Relaxed structures from a DFT study of Fe on Pb's site in PbZrO3 (Pbam)

They can include metastable forms and reference structures, such as a clean host or a free molecule. Learned potentials proposed many of the starting structures, and made any amorphous part.

A periodic cell (FeO48Pb15Zr16, charge +2, atomic moments summing to 3.8 μB), relaxed in r2SCAN with forces of up to 0.16 eV/Å left:
80
Lattice="-5.9157 0 8.2202 5.9157 0 8.2202 0 11.8259 0" pbc="T T T"
O -0.137 8.895 1.725
O 0.263 2.724 1.781
Zr -1.41 7.321 2.067
O -0.053 5.781 2.212
O -0.045 11.758 2.424
Pb -1.65 4.394 3.995
Pb 1.826 7.463 4.041
Pb 1.211 1.346 4.115
O -1.262 1.878 4.094
O 1.507 3.994 4.093
O -1.63 7.704 4.092
O 1.347 9.984 4.113
Pb -1.165 10.287 4.223
O 0.019 0.021 5.793
O 2.927 5.905 5.773
O -3.002 5.949 5.863
O -2.932 11.815 5.883
O 2.921 0.037 6.028
O -0.032 5.851 6.045
Zr 1.44 4.436 6.105
Zr -1.554 1.458 6.168
Zr -1.4 7.354 6.173
Zr 1.556 10.325 6.167
Zr -4.375 10.411 6.153
O -2.693 3.149 6.336
O 3.206 3.12 6.333
O -3.137 8.741 6.304
O -0.184 9.02 6.325
O 0.15 2.869 6.54
O 2.84 8.749 6.465
O -1.229 1.12 8.208
O 4.878 1.437 8.205
Pb 1.206 1.487 8.205
Fe -5.617 2.701 8.204
O -4.557 4.204 8.206
Pb -1.447 4.206 8.201
Pb 4.031 4.481 8.204
O 1.815 4.759 8.208
O 4.114 6.879 8.207
O -1.703 7.203 8.209
Pb 1.754 7.449 8.211
Pb -4.186 7.683 8.205
Pb -1.214 10.249 8.207
Pb 4.791 10.192 8.211
O -4.601 10.463 8.208
O 1.156 10.639 8.207
O 0.156 2.864 9.881
O 2.85 8.759 9.944
O 3.222 3.134 10.095
O -2.688 3.154 10.078
O -3.134 8.742 10.111
O -0.179 9.015 10.09
Zr -1.555 1.459 10.248
Zr -1.403 7.359 10.244
Zr 1.557 10.325 10.248
Zr 4.386 1.401 10.334
Zr 1.437 4.44 10.305
Zr -4.374 10.408 10.263
O 2.918 0.044 10.382
Zr -4.365 4.468 10.351
O -0.047 5.84 10.383
O -2.936 11.815 10.533
O 0.018 0.019 10.623
O -3.002 5.947 10.568
O 2.916 5.918 10.634
Pb -1.163 10.291 12.196
Pb 1.207 1.351 12.297
O -1.264 1.877 12.323
O 1.52 4 12.318
O -1.631 7.707 12.325
O 1.35 9.984 12.302
Pb -1.638 4.414 12.396
Pb 1.825 7.463 12.386
O -0.042 11.761 13.99
O -0.047 5.79 14.195
Zr -1.533 1.403 14.301
Zr 1.551 4.469 14.282
Zr -1.411 7.322 14.35
O 0.259 2.729 14.629
O -0.138 8.896 14.692

A periodic cell (FeO48Pb15Zr16, atomic moments summing to 3.9 μB), relaxed in r2SCAN with forces of up to 0.22 eV/Å left:
80
Lattice="-5.9157 0 8.2202 5.9157 0 8.2202 0 11.8259 0" pbc="T T T"
O -0.15 8.948 1.791
O 0.315 2.719 1.86
Zr 1.458 4.48 2.099
Zr -1.423 7.371 2.073
O -0.065 5.837 2.207
O -0.072 11.752 2.455
Pb 1.17 1.481 4.128
O -1.294 1.858 4.11
O 1.609 4.064 4.123
Pb -1.78 4.401 4.08
Pb 1.811 7.434 4.132
O -1.646 7.73 4.12
O 1.33 9.977 4.119
Pb -1.174 10.366 4.163
O -3 5.941 5.818
O 2.914 5.937 5.83
O -0.026 11.805 5.793
O -2.936 0.003 5.955
O 2.925 0.039 6.015
O -0.045 5.873 6.033
Zr 4.376 1.44 6.141
Zr -1.55 1.482 6.18
Zr 1.417 4.448 6.162
Zr -1.429 7.372 6.181
Zr -4.379 10.43 6.179
Zr 1.529 10.364 6.168
O -2.692 3.16 6.32
O 0.228 2.778 6.392
O 3.193 3.12 6.367
O -3.145 8.752 6.4
O 2.78 8.753 6.418
O -0.178 8.989 6.426
O -1.187 1.176 8.227
O 4.764 1.275 8.23
Pb 1.231 1.537 8.225
Fe -5.394 2.34 8.227
Pb -1.749 4.378 8.221
Pb 4.121 4.44 8.224
O -4.207 4.551 8.228
O 1.752 4.71 8.227
O -1.788 7.039 8.226
O 4.133 7.061 8.228
Pb 1.762 7.473 8.228
Pb -4.188 7.582 8.226
Pb -1.205 10.289 8.231
Pb 4.777 10.255 8.227
O -4.685 10.583 8.227
O 1.172 10.7 8.226
O -3.123 8.771 10.038
O 2.799 8.769 10.026
O -0.158 8.971 10.018
O 0.247 2.76 10.078
O 3.213 3.135 10.098
O -2.673 3.178 10.141
Zr 4.374 1.435 10.313
Zr -1.553 1.476 10.267
Zr 1.414 4.456 10.286
Zr -1.431 7.378 10.275
Zr -4.379 10.423 10.277
Zr 1.528 10.359 10.288
O 2.909 0.053 10.433
O -0.073 5.846 10.418
O -2.961 0.027 10.51
O 2.902 5.946 10.621
O -3.013 5.954 10.637
O -0.041 11.794 10.656
Pb 1.165 1.497 12.29
O -1.293 1.857 12.342
O 1.609 4.063 12.328
Pb -1.781 4.404 12.344
O -1.645 7.728 12.333
O 1.329 9.977 12.333
Pb -1.172 10.368 12.309
Pb 1.813 7.446 12.367
O -0.07 11.751 14.003
O -0.043 5.855 14.245
Zr 1.462 4.475 14.354
Zr -1.421 7.366 14.384
O 0.298 2.731 14.594
O -0.162 8.954 14.659

A periodic cell (FeO48Pb15Zr16, atomic moments summing to 3.8 μB), relaxed in r2SCAN with forces of up to 0.17 eV/Å left:
80
Lattice="-5.9157 0 8.2202 5.9157 0 8.2202 0 11.8259 0" pbc="T T T"
O 0.303 2.627 1.566
O -0.088 8.91 1.662
Zr 1.401 4.343 1.991
O -0.089 5.772 2.128
Zr -1.409 7.34 2.061
O -0.098 11.75 2.494
O -1.294 1.881 4.115
O 1.553 4.082 4.068
Pb 1.791 7.29 4.095
O -1.643 7.723 4.101
O 1.361 9.983 4.083
Pb 1.182 1.417 4.178
Pb -1.819 4.366 4.182
Pb -1.231 10.399 4.194
O -3.045 5.963 5.828
O 2.868 5.982 5.814
O -0.032 11.793 5.787
O 2.895 0.049 5.907
O -2.932 11.809 5.919
O -0.071 5.843 6.03
Zr 4.39 1.453 6.146
Zr 1.43 4.424 6.142
Zr 1.544 10.338 6.144
Zr -1.55 1.469 6.176
Zr -1.443 7.359 6.168
Zr -4.411 10.405 6.172
O 3.196 3.135 6.302
O -2.684 3.171 6.302
O 0.24 2.757 6.367
O -0.158 8.969 6.397
O -3.107 8.822 6.494
O 2.858 8.797 6.472
O 4.479 1.109 8.219
O -1.202 1.181 8.221
Fe -5.269 1.304 8.212
Pb 1.245 1.505 8.218
Pb -1.698 4.427 8.223
Pb 4.178 4.376 8.222
O 1.766 4.682 8.219
O -4.06 4.768 8.218
O -1.742 7.013 8.219
O 4.124 6.991 8.218
Pb -4.186 7.423 8.224
Pb 1.776 7.424 8.224
Pb -1.201 10.246 8.226
Pb 4.621 10.196 8.225
O 1.214 10.7 8.216
O -4.779 11.152 8.219
O -3.089 8.839 9.93
O 2.876 8.814 9.953
O -0.131 8.943 10.02
O 0.263 2.737 10.084
O 3.21 3.149 10.145
O -2.674 3.181 10.135
Zr 4.391 1.447 10.287
Zr -1.555 1.468 10.262
Zr 1.427 4.435 10.29
Zr -1.447 7.366 10.276
Zr 1.542 10.335 10.296
Zr -4.414 10.401 10.266
O -0.1 5.818 10.408
O -2.958 0.009 10.534
O 2.866 0.074 10.513
O -3.06 5.975 10.613
O 2.846 6.002 10.616
O -0.05 11.778 10.646
Pb 1.181 1.435 12.224
Pb -1.817 4.386 12.239
O -1.289 1.88 12.322
O -1.641 7.723 12.338
Pb -1.234 10.412 12.272
O 1.559 4.082 12.367
Pb 1.794 7.295 12.378
O 1.368 9.986 12.354
O -0.094 11.749 13.947
O -0.069 5.788 14.298
Zr 1.403 4.339 14.447
Zr -1.405 7.338 14.38
O -0.098 8.919 14.77
O 0.299 2.63 14.88

A periodic cell (FeO48Pb15Zr16, charge -1, atomic moments summing to 2.9 μB), relaxed in r2SCAN with forces of up to 0.16 eV/Å left:
80
Lattice="-5.9157 0 8.2202 5.9157 0 8.2202 0 11.8259 0" pbc="T T T"
O -0.169 8.954 1.825
O 0.234 2.751 1.898
Zr 1.449 4.434 2.053
Zr -1.418 7.354 2.065
O -0.039 5.846 2.166
O -0.064 11.744 2.457
O -1.346 1.824 4.119
O 1.637 4.06 4.108
Pb -1.803 4.352 4.129
Pb 1.803 7.396 4.103
O -1.657 7.719 4.108
O 1.327 9.961 4.105
Pb -1.182 10.364 4.112
Pb 1.167 1.475 4.16
O -3.012 5.934 5.779
O 2.897 5.941 5.842
O -0.042 11.776 5.786
O 2.914 0.028 5.95
O -0.077 5.833 6.001
O -2.955 11.812 5.963
Zr 1.541 10.36 6.142
Zr 4.417 1.446 6.169
Zr -1.564 1.452 6.174
Zr 1.414 4.436 6.155
Zr -1.437 7.359 6.159
Zr -4.389 10.398 6.17
O 0.238 2.743 6.334
O -2.686 3.164 6.319
O 3.192 3.114 6.373
O -3.138 8.737 6.395
O 2.787 8.755 6.405
O -0.161 8.946 6.441
O 4.623 1.114 8.219
O -1.173 1.176 8.215
Pb 1.239 1.544 8.215
Fe -5.564 2.411 8.183
Pb -1.714 4.387 8.214
Pb 4.127 4.428 8.224
O -4.126 4.701 8.218
O 1.658 4.659 8.213
O -1.792 7.008 8.214
O 4.163 7.141 8.216
Pb -4.186 7.532 8.217
Pb 1.772 7.484 8.223
Pb 4.747 10.222 8.214
Pb -1.178 10.26 8.218
O -4.713 10.543 8.214
O 1.191 10.696 8.214
O -3.129 8.745 10.028
O 2.793 8.762 10.02
O -0.153 8.938 9.982
O 0.239 2.741 10.095
O 3.187 3.105 10.052
O -2.685 3.17 10.108
Zr 4.411 1.436 10.269
Zr -1.567 1.454 10.257
Zr 1.417 4.438 10.276
Zr -1.437 7.359 10.274
Zr -4.387 10.395 10.259
Zr 1.535 10.359 10.29
O -0.082 5.826 10.421
O 2.914 0.026 10.476
O -2.964 11.82 10.471
O 2.892 5.948 10.577
O -0.051 11.77 10.636
O -3.016 5.939 10.654
Pb 1.152 1.492 12.269
O -1.352 1.82 12.307
O 1.641 4.065 12.318
Pb -1.799 4.359 12.307
Pb 1.804 7.398 12.346
O -1.653 7.721 12.323
O 1.326 9.96 12.325
Pb -1.188 10.378 12.326
O -0.069 11.736 13.98
O -0.043 5.839 14.263
Zr 1.446 4.431 14.383
Zr -1.418 7.356 14.369
O 0.255 2.731 14.47
O -0.167 8.948 14.606

A periodic cell (FeO48Pb15Zr16, atomic moments summing to 3.9 μB), relaxed in r2SCAN with forces of up to 0.19 eV/Å left:
80
Lattice="-5.9157 0 8.2202 5.9157 0 8.2202 0 11.8259 0" pbc="T T T"
O -0.135 8.918 1.777
O 0.317 2.708 1.872
Zr 1.456 4.471 2.097
Zr -1.423 7.355 2.065
O -0.059 5.826 2.194
O -0.08 11.721 2.426
O -1.281 1.841 4.099
O 1.608 4.053 4.114
Pb -1.77 4.38 4.111
Pb 1.817 7.439 4.087
O -1.649 7.715 4.113
O 1.338 9.968 4.113
Pb -1.169 10.364 4.149
Pb 1.177 1.504 4.152
O -3.009 5.935 5.827
O 2.901 5.941 5.827
O -0.036 11.779 5.79
O -2.938 0.004 5.945
O 2.92 0.046 6.017
O -0.073 5.831 6.021
Zr 4.392 1.433 6.14
Zr -1.542 1.47 6.174
Zr 1.426 4.45 6.157
Zr -1.42 7.365 6.176
Zr -4.375 10.424 6.164
Zr 1.541 10.358 6.158
O -2.662 3.17 6.277
O 0.254 2.749 6.354
O 3.204 3.114 6.351
O -3.131 8.746 6.377
O 2.807 8.765 6.426
O -0.153 8.964 6.428
O -1.182 1.191 8.218
O 4.788 1.294 8.217
Pb 1.251 1.536 8.216
Fe -5.359 2.385 8.217
O -4.232 4.425 8.217
Pb -1.741 4.371 8.217
Pb 4.123 4.425 8.217
O 1.742 4.688 8.216
O -1.772 7.036 8.217
O 4.141 7.046 8.217
Pb 1.776 7.467 8.222
Pb -4.2 7.632 8.222
Pb 4.793 10.229 8.223
Pb -1.191 10.281 8.22
O -4.654 10.529 8.217
O 1.174 10.706 8.216
O 2.819 8.777 9.999
O -0.144 8.955 10.001
O 0.26 2.744 10.083
O 3.211 3.122 10.087
O -3.12 8.757 10.05
O -2.655 3.177 10.157
Zr 4.392 1.432 10.294
Zr -1.543 1.47 10.261
Zr 1.424 4.453 10.275
Zr -1.422 7.367 10.262
Zr -4.375 10.424 10.273
Zr 1.541 10.357 10.278
O 2.912 0.054 10.413
O -0.085 5.82 10.411
O -2.947 0.014 10.492
O -3.016 5.942 10.605
O 2.893 5.949 10.604
O -0.042 11.775 10.643
Pb 1.175 1.506 12.277
O -1.281 1.843 12.335
O 1.608 4.054 12.318
Pb -1.768 4.386 12.317
O -1.649 7.714 12.322
O 1.338 9.969 12.321
Pb -1.169 10.366 12.294
Pb 1.815 7.441 12.37
O -0.076 11.723 14.005
O -0.048 5.835 14.236
Zr 1.457 4.469 14.338
Zr -1.422 7.355 14.374
O 0.313 2.711 14.562
O -0.142 8.923 14.654

A periodic cell (FeO48Pb15Zr16, charge -1, atomic moments summing to 2.9 μB), relaxed in r2SCAN with forces of up to 0.17 eV/Å left:
80
Lattice="-5.9157 0 8.2202 5.9157 0 8.2202 0 11.8259 0" pbc="T T T"
O -0.137 8.934 1.829
O 0.277 2.73 1.951
Zr 1.459 4.442 2.049
Zr -1.408 7.356 2.065
O -0.04 5.832 2.159
O -0.069 11.72 2.428
O -1.331 1.816 4.125
O 1.648 4.061 4.108
Pb 1.823 7.424 4.079
O -1.647 7.716 4.109
O 1.341 9.962 4.107
Pb -1.173 10.389 4.097
Pb 1.177 1.524 4.191
Pb -1.776 4.351 4.165
O -3 5.934 5.779
O -0.046 11.758 5.802
O 2.928 0.035 5.936
O 2.896 5.952 5.877
O -0.09 5.813 6.006
O -2.941 11.817 5.979
Zr 1.436 4.457 6.147
Zr 1.554 10.376 6.143
Zr 4.432 1.447 6.162
Zr -1.551 1.454 6.178
Zr -1.422 7.367 6.163
Zr -4.373 10.408 6.171
O 0.269 2.726 6.296
O -2.662 3.179 6.301
O 3.197 3.101 6.378
O -3.131 8.727 6.375
O 2.807 8.772 6.415
O -0.132 8.93 6.46
O 4.626 1.121 8.213
O -1.157 1.22 8.218
Pb 1.279 1.603 8.215
Fe -5.559 2.408 8.238
Pb -1.691 4.414 8.219
Pb 4.128 4.431 8.213
O 1.632 4.583 8.216
O -4.107 4.694 8.215
O -1.785 7.011 8.216
O 4.19 7.153 8.216
Pb -4.185 7.548 8.224
Pb 1.789 7.527 8.224
Pb 4.763 10.218 8.228
Pb -1.139 10.278 8.22
O -4.684 10.514 8.216
O 1.214 10.69 8.215
O -3.114 8.742 10.047
O 2.821 8.786 10.008
O -0.123 8.923 9.97
O 0.278 2.721 10.136
O 3.207 3.114 10.061
O -2.655 3.183 10.131
Zr -1.55 1.456 10.256
Zr 4.438 1.454 10.265
Zr 1.433 4.461 10.286
Zr -1.424 7.369 10.272
Zr -4.372 10.41 10.266
Zr 1.557 10.379 10.291
O -0.103 5.801 10.424
O -2.948 0.003 10.461
O 2.918 0.048 10.492
O 2.887 5.96 10.548
O -0.048 11.757 10.631
O -3.011 5.944 10.652
Pb 1.183 1.518 12.235
O -1.323 1.822 12.311
O 1.645 4.061 12.327
Pb -1.779 4.362 12.27
O -1.647 7.715 12.324
O 1.343 9.961 12.324
Pb -1.169 10.381 12.338
Pb 1.821 7.429 12.376
O -0.061 11.73 13.994
O -0.024 5.85 14.268
Zr 1.459 4.443 14.385
Zr -1.408 7.357 14.372
O 0.257 2.749 14.524
O -0.149 8.947 14.598

A periodic cell (FeO96Pb31Zr32, atomic moments summing to 3.9 μB), relaxed in r2SCAN:
160
Lattice="0 11.8259 -8.2202 0 -11.8259 -8.2202 -11.8314 0 -8.2202" pbc="T T T"
O -8.868 -0.01 -22.356
Pb -10.67 1.467 -20.59
O -10.516 -1.869 -20.544
O -10.216 4.049 -20.531
O -5.931 -0.02 -18.878
O -8.88 -0.006 -18.659
Zr -10.307 -1.461 -18.503
Zr -7.454 1.456 -18.493
Zr -10.417 4.444 -18.483
O -8.678 3.089 -18.251
O -9.056 -3.076 -18.188
O -6.105 -2.847 -18.239
O -11.645 2.805 -18.24
O -5.722 2.794 -18.247
Fe -11.305 -9.365 -16.441
Pb -7.66 -7.494 -16.441
O -10.221 -7.45 -16.44
O -7.694 -4.818 -16.44
Pb -10.072 -4.321 -16.438
Pb -7.148 -1.539 -16.439
O -10.662 -1.148 -16.44
O -4.753 -1.138 -16.44
O -7.091 1.124 -16.44
Pb -10.623 1.528 -16.441
Pb -4.704 1.51 -16.44
Pb -7.668 4.38 -16.441
O -10.057 4.76 -16.44
O -7.702 7.084 -16.44
Pb -10.104 7.498 -16.44
O -10.615 10.566 -16.44
O -9.052 -3.073 -14.694
O -3.152 -3.096 -14.641
O -6.101 -2.849 -14.643
O -11.642 2.803 -14.641
O -5.72 2.793 -14.633
O -8.676 3.091 -14.629
O -2.74 3.109 -14.581
O -9.092 8.72 -14.578
O -11.551 -9.108 -14.542
O -8.605 -8.668 -14.508
Zr -7.477 -10.366 -14.39
Zr -4.502 -7.389 -14.387
Zr -7.348 -4.457 -14.39
Zr -10.307 -1.461 -14.377
Zr -4.398 -1.482 -14.387
Zr -1.55 1.435 -14.362
Zr -7.453 1.456 -14.387
Zr -10.417 4.445 -14.397
Zr -4.511 4.431 -14.376
Zr -7.353 7.361 -14.376
Zr -10.303 10.401 -14.4
Zr -10.39 -7.349 -14.319
O -2.977 0.001 -14.265
O -5.966 -5.96 -14.231
O -8.88 -0.005 -14.222
O -5.937 5.893 -14.229
O -8.936 -5.892 -14.071
O -2.995 -5.911 -13.999
O -0.059 -0.069 -13.976
O -5.932 -0.021 -14.002
O -8.897 5.913 -14.021
O -2.996 5.914 -14.012
Pb -7.693 -7.436 -12.351
O -10.217 4.049 -12.35
Pb -1.82 4.422 -12.351
Pb -10.041 7.427 -12.398
Pb -4.773 -10.369 -12.342
O -7.22 -9.976 -12.322
O -4.32 -7.767 -12.333
Pb -1.82 -7.404 -12.311
Pb -4.126 -4.459 -12.321
Pb -10.041 -4.399 -12.259
O -7.585 -4.093 -12.344
O -1.648 -4.099 -12.325
O -10.516 -1.869 -12.336
O -4.588 -1.842 -12.332
Pb -7.095 -1.458 -12.313
Pb -1.163 -1.494 -12.334
Pb -10.671 1.468 -12.292
Pb -4.773 1.456 -12.319
O -7.22 1.849 -12.339
O -1.33 1.83 -12.329
O -4.321 4.059 -12.327
Pb -7.694 4.389 -12.311
Pb -4.126 7.366 -12.337
O -7.584 7.733 -12.317
O -4.588 9.984 -12.328
Pb -7.094 10.368 -12.345
O -5.933 -0.009 -10.654
O -2.993 5.913 -10.661
O -8.896 -5.914 -10.639
O -2.994 -5.913 -10.647
O -0.022 -0.029 -10.649
O -8.934 5.931 -10.591
O -8.866 -0.014 -10.525
O -0.07 -5.987 -10.42
O -5.936 -5.932 -10.431
O -2.978 0.002 -10.415
O -5.964 5.868 -10.428
O -0.023 5.892 -10.424
Zr -4.511 -7.395 -10.283
Zr -7.354 -4.466 -10.284
Zr -1.434 -4.461 -10.277
Zr -4.385 -1.472 -10.284
Zr -10.303 -1.424 -10.26
Zr -7.478 1.46 -10.27
Zr -1.537 1.455 -10.274
Zr -4.503 4.436 -10.273
Zr -10.39 4.477 -10.342
Zr -7.348 7.369 -10.27
Zr -1.441 7.361 -10.275
Zr -4.398 10.344 -10.272
O -8.608 3.156 -10.153
O -2.742 -8.718 -10.078
O -9.095 -3.108 -10.083
O -11.553 2.719 -10.119
O -3.159 -3.104 -10.03
O -0.175 -2.865 -10.008
O -6.124 -2.828 -10.04
O -5.721 2.796 -10.017
O -2.773 3.085 -10.034
O -3.155 8.727 -10.02
O -0.208 8.982 -10.035
O -1.134 -10.529 -8.22
Pb -1.805 -7.382 -8.22
O -4.175 -7.085 -8.22
O -1.806 -4.781 -8.22
Pb -4.189 -4.374 -8.219
Pb -7.124 -1.566 -8.219
Pb -1.21 -1.545 -8.219
O -4.759 -1.164 -8.22
O -1.185 1.126 -8.22
O -7.141 1.159 -8.22
Pb -4.703 1.517 -8.22
Pb -1.75 4.365 -8.221
O -4.153 4.763 -8.22
O -1.796 7.029 -8.22
Pb -4.182 7.442 -8.219
Pb -1.162 10.278 -8.219
O -3.156 -3.101 -6.411
O -0.172 -2.867 -6.433
O -6.121 -2.829 -6.4
O -5.718 2.794 -6.422
O -2.77 3.088 -6.405
O -0.205 8.98 -6.405
Zr -1.433 -4.461 -6.162
Zr -4.385 -1.472 -6.156
Zr -1.536 1.455 -6.166
Zr -1.44 7.361 -6.164
O -0.071 -5.989 -6.02
O -2.978 0.003 -6.025
O -0.025 5.89 -6.016
O -5.933 -0.01 -5.786
O -0.023 -0.03 -5.791
O -1.648 -4.1 -4.114
Pb -1.163 -1.494 -4.105
O -1.33 1.829 -4.111
O -0.059 -0.068 -2.465
O -2.976 0 -2.174
Zr -1.551 1.435 -2.077

A periodic cell (FeO96Pb31Zr32, charge +2, atomic moments summing to 3.8 μB), relaxed in r2SCAN:
160
Lattice="0 11.8259 -8.2202 0 -11.8259 -8.2202 -11.8314 0 -8.2202" pbc="T T T"
O -8.844 -0.021 -22.32
O -10.531 -1.872 -20.542
Pb -10.616 1.408 -20.457
O -10.225 4.056 -20.543
O -5.928 -0.003 -18.897
O -8.928 0.046 -18.718
Zr -10.303 -1.474 -18.49
Zr -7.442 1.446 -18.496
Zr -10.415 4.449 -18.484
O -6.085 -2.829 -18.265
O -11.615 2.777 -18.286
O -8.633 3.126 -18.322
O -9.008 -3.02 -18.155
O -5.722 2.804 -18.239
Fe -11.548 -9.103 -16.441
O -10.471 -7.615 -16.442
O -7.601 -4.732 -16.441
Pb -9.997 -4.327 -16.443
Pb -7.157 -1.592 -16.442
O -10.66 -1.087 -16.441
O -4.754 -1.128 -16.442
O -7.13 1.143 -16.441
Pb -10.609 1.526 -16.444
Pb -4.704 1.492 -16.441
Pb -7.66 4.383 -16.443
O -10.058 4.7 -16.441
O -7.682 7.129 -16.441
Pb -10.092 7.504 -16.439
O -9.006 -3.019 -14.728
O -11.59 -9.081 -14.641
O -8.621 -8.667 -14.57
O -3.126 -3.084 -14.641
O -6.082 -2.83 -14.618
O -11.61 2.774 -14.597
O -5.719 2.802 -14.642
O -8.627 3.131 -14.553
O -2.717 3.141 -14.589
O -9.112 8.71 -14.543
Zr -7.484 -10.355 -14.401
Zr -4.475 -7.394 -14.385
Zr -7.32 -4.459 -14.385
Zr -10.303 -1.475 -14.393
Zr -4.395 -1.495 -14.393
Zr -7.442 1.443 -14.389
Zr -10.415 4.451 -14.399
Zr -7.347 7.363 -14.378
Zr -10.297 10.423 -14.402
Zr -10.318 -7.323 -14.286
O -2.995 0.038 -14.308
Zr -1.552 1.427 -14.304
Zr -4.506 4.422 -14.347
O -5.926 -5.938 -14.234
O -8.957 -5.844 -14.2
O -8.93 0.048 -14.166
O -5.962 5.865 -14.218
O -8.9 5.917 -14.053
O -2.981 -5.904 -13.977
O -0.053 -0.052 -13.981
O -5.929 -0.004 -13.986
O -3.002 5.92 -13.976
Pb -10.039 7.47 -12.467
Pb -10.615 1.41 -12.427
Pb -7.637 4.345 -12.422
Pb -1.753 4.476 -12.382
Pb -7.088 10.348 -12.391
Pb -4.761 -10.418 -12.324
O -7.192 -9.938 -12.341
O -4.363 -7.78 -12.344
Pb -7.64 -7.474 -12.25
Pb -1.755 -7.352 -12.285
Pb -4.128 -4.475 -12.339
O -7.608 -4.107 -12.345
O -1.61 -4.101 -12.32
O -10.531 -1.873 -12.34
O -4.541 -1.803 -12.327
Pb -7.088 -1.481 -12.269
Pb -1.16 -1.508 -12.325
Pb -4.759 1.406 -12.344
O -1.343 1.844 -12.327
O -7.19 1.889 -12.322
O -4.366 4.045 -12.318
O -10.231 4.059 -12.342
Pb -4.125 7.354 -12.32
O -7.609 7.717 -12.317
O -4.541 10.023 -12.336
Pb -10.04 -4.357 -12.195
O -3.001 -5.905 -10.685
O -0.023 -0.025 -10.67
O -2.977 5.918 -10.685
O -8.896 -5.913 -10.611
O -8.841 -0.026 -10.563
O -5.896 0.032 -10.633
O -8.958 5.981 -10.457
O -5.958 -5.957 -10.444
O -0.107 -6.047 -10.424
O -2.945 -0.015 -10.39
Zr -10.319 4.502 -10.379
O -5.923 5.892 -10.425
O -0.018 5.892 -10.428
Zr -4.507 -7.404 -10.316
Zr -7.348 -4.464 -10.284
Zr -1.412 -4.469 -10.289
Zr -4.364 -1.476 -10.283
Zr -10.297 -1.404 -10.26
Zr -7.484 1.469 -10.262
Zr -1.54 1.466 -10.267
Zr -4.475 4.431 -10.278
Zr -7.32 7.366 -10.277
Zr -1.435 7.366 -10.27
Zr -4.395 10.332 -10.269
O -2.719 -8.687 -10.073
O -9.115 -3.119 -10.119
O -6.128 -2.811 -10.103
O -8.625 3.155 -10.094
O -3.116 -3.101 -9.976
O -0.154 -2.879 -9.976
O -11.592 2.745 -10.02
O -2.792 3.073 -9.997
O -3.131 8.737 -10.026
O -0.196 8.983 -10.012
O -5.792 2.883 -9.88
O -1.037 -10.378 -8.22
Pb -1.89 -7.331 -8.223
O -4.131 -7.052 -8.221
O -1.827 -4.93 -8.22
Pb -4.197 -4.35 -8.22
Pb -7.11 -1.547 -8.219
Pb -1.231 -1.523 -8.222
O -10.575 -1.258 -8.221
O -4.769 -1.212 -8.221
O -7.163 1.095 -8.221
O -1.153 1.144 -8.221
Pb -4.703 1.506 -8.222
Pb -7.428 4.268 -8.227
Pb -1.743 4.379 -8.222
O -4.121 4.83 -8.221
O -1.786 7.021 -8.221
Pb -4.192 7.419 -8.222
Pb -1.144 10.246 -8.22
O -5.786 2.877 -6.558
O -3.114 -3.1 -6.465
O -0.152 -2.882 -6.468
O -2.787 3.077 -6.442
O -0.191 8.981 -6.43
O -6.124 -2.813 -6.34
Zr -1.411 -4.469 -6.153
Zr -4.363 -1.476 -6.158
Zr -1.538 1.465 -6.176
Zr -1.436 7.367 -6.172
O -2.947 -0.012 -6.053
O -0.107 -6.049 -6.014
O -0.022 5.889 -6.016
O -5.899 0.029 -5.809
O -0.025 -0.027 -5.772
O -1.609 -4.102 -4.122
Pb -1.159 -1.509 -4.114
O -1.342 1.844 -4.115
O -0.051 -0.051 -2.462
O -2.993 0.035 -2.131
Zr -1.551 1.426 -2.137
